Calculations on Ba2PtH6 (Cmce) with DFT-HSE06 yield a calculated minimum direct band gap of 2.73 eV, a calculated band gap with SOC of 2.62 eV and a calculated min. direct gap (incl. SOC) of 2.63 eV.

With GW (G₀W₀@r²SCAN), we obtain for ordered Mg₀.₅Zn₀.₅GeO₃ (C2/c, No. 15) a calculated minimum direct band gap of 5.51 eV, a quasiparticle renormalization factor Z at the VBM of 0.78, a Z_CBM of 0.84, a calculated band gap with SOC of 5.27 eV and a calculated min. direct gap (incl. SOC) of 5.51 eV.

With DFT-HSE06, we obtain for Ba₂Zn₂F₉ (Pnma, No. 62) a calculated minimum direct band gap of 0.18 eV.

With DFT-HSE06, we obtain for cubic perovskite BaPaO₃ a calculated minimum direct band gap of 1.46 eV.

Calculations on C17H10N2O4 (P-1) with DFT-HSE06 yield a calculated minimum direct band gap of 3.87 eV and a calculated band gap with SOC of 3.87 eV.

With DFT-HSE06, we obtain for Li₂MgRh₂O₆ (C2/m, No. 12) a calculated minimum direct band gap of 0.86 eV.

When OsAs2 (Pnnm) is measured, the optical gap is 0.9 eV (298 K, approximate, diffuse reflectance). With DFT-HSE06, we obtain for omeiite (OsAs2) (Pnnm) a calculated minimum direct band gap of 1.60 eV, a calculated band gap with SOC of 1.21 eV and a calculated min. direct gap (incl. SOC) of 1.50 eV.

In experiments on SnS (Pnma), the band gap is 1.08 eV (300 K, optical absorption). In experiments on SnS (orthorhombic layered, Pnma), the smallest direct gap is 1.33 eV (single crystal, 300 K, spectroscopic ellipsometry). Calculations on β-SnS (Cmcm) with DFT-HSE06 yield a calculated minimum direct band gap of 1.11 eV, a calculated band gap with SOC of 0.55 eV and a calculated min. direct gap (incl. SOC) of 1.07 eV.

Calculations on LiLaBe2H8 (P-3) with DFT-r2SCAN yield a calculated minimum direct band gap of 3.79 eV.

With DFT-HSE06, we obtain for C₃₂H₃₆Cl₂N₄O₄Ru (P1̄, No. 2) a calculated minimum direct band gap of 1.96 eV and a calculated band gap with SOC of 1.92 eV.

With DFT-HSE06, we obtain for LaBS₃O₁₂ (C2/c, No. 15) a calculated minimum direct band gap of 7.57 eV and a calculated band gap with SOC of 7.48 eV.

With DFT-HSE06, we obtain for CsCl3 (R-3m) a calculated minimum direct band gap of 3.95 eV and a calculated band gap with SOC of 3.81 eV.

Calculations on K₂NaAlSb₂ (Ibam, No. 72) with r²SCAN+rVV10 yield a calculated minimum direct band gap of 1.54 eV and a calculated band gap with SOC of 1.27 eV.

Calculations on Rb₂TbGaSi₄O₁₂ (C2/c, No. 15) with DFT-HSE06 (remark: 4f levels left out) yield a calculated minimum direct band gap of 5.93 eV.

Calculations on Ca₃(BO₃)As (P6₃/mmc, No. 194) with DFT-HSE06 yield a calculated minimum direct band gap of 3.05 eV and a calculated band gap with SOC of 2.99 eV.

Calculations on CrSnO₄ (C2/m, No. 12) with DFT-HSE06 yield a calculated minimum direct band gap of 1.91 eV and a calculated band gap with SOC of 1.91 eV.

With DFT-HSE06, we obtain for TlTa(PO₄)₂ (P3̄m1, No. 164) a calculated minimum direct band gap of 4.84 eV, a calculated band gap with SOC of 4.48 eV and a calculated min. direct gap (incl. SOC) of 4.82 eV.

Calculations on C₄H₈N₂OS (P2₁/c, No. 14) with DFT-HSE06 yield a calculated minimum direct band gap of 4.14 eV and a calculated band gap with SOC of 4.09 eV.

With r²SCAN+rVV10, we obtain for Na3PmBi2Te6 (C2/m) (remark: 4f levels left out) a calculated minimum direct band gap of 2.17 eV.

Calculations on Ca₂AlRuO₆ (C2/m, No. 12) with DFT-HSE06 yield a calculated minimum direct band gap of 2.54 eV.

With DFT-HSE06, we obtain for Fr₂MnV₂O₆Br₂ (Cmm2, No. 35) a calculated minimum direct band gap of 3.23 eV and a calculated band gap with SOC of 3.17 eV.

Calculations on AgPbUS4 (Imma) with DFT-HSE06 yield a calculated minimum direct band gap of 1.20 eV.

With DFT-HSE06, we obtain for C₇H₈OS₂ (Pca2₁, No. 29) a calculated minimum direct band gap of 3.63 eV and a calculated band gap with SOC of 3.63 eV.

Calculations on zircon-type terbium vanadate with DFT-HSE06 (remark: 4f levels left out) yield a calculated minimum direct band gap of 4.49 eV.

Calculations on Tl₂Sn(BO₃)₂ (R3̄m, No. 166) with DFT-HSE06 yield a calculated minimum direct band gap of 4.76 eV, a calculated band gap with SOC of 4.65 eV and a calculated min. direct gap (incl. SOC) of 4.76 eV.

With DFT-HSE06, we obtain for FrSbBrF3 (P-1) a calculated minimum direct band gap of 4.98 eV, a calculated band gap with SOC of 4.77 eV and a calculated min. direct gap (incl. SOC) of 4.89 eV.

Calculations on MnTaWO₆ (P4₂nm, No. 102) with DFT-HSE06 yield a calculated minimum direct band gap of 1.74 eV.

Calculations on Li2O (Pnma) with GW (G₀W₀@r²SCAN) yield a calculated minimum direct band gap of 9.06 eV, a quasiparticle renormalization factor Z at the VBM of 0.80 and a Z_CBM of 0.85.

Calculations on KNaLaNbO₅ (P4/nmm, No. 129) with DFT-HSE06 yield a calculated minimum direct band gap of 5.12 eV and a calculated band gap with SOC of 5.07 eV.

With DFT-HSE06, we obtain for ZnSeF (C2) a calculated minimum direct band gap of 2.76 eV and a calculated band gap with SOC of 2.47 eV.

Calculations on NiSc₂SnO₆ (R3, No. 146) with DFT-HSE06 yield a calculated minimum direct band gap of 4.86 eV and a calculated band gap with SOC of 4.81 eV.

With DFT-HSE06, we obtain for NaWO₂(PO₄) (P2₁/c, No. 14) a calculated minimum direct band gap of 5.16 eV, a calculated band gap with SOC of 5.08 eV and a calculated min. direct gap (incl. SOC) of 5.11 eV.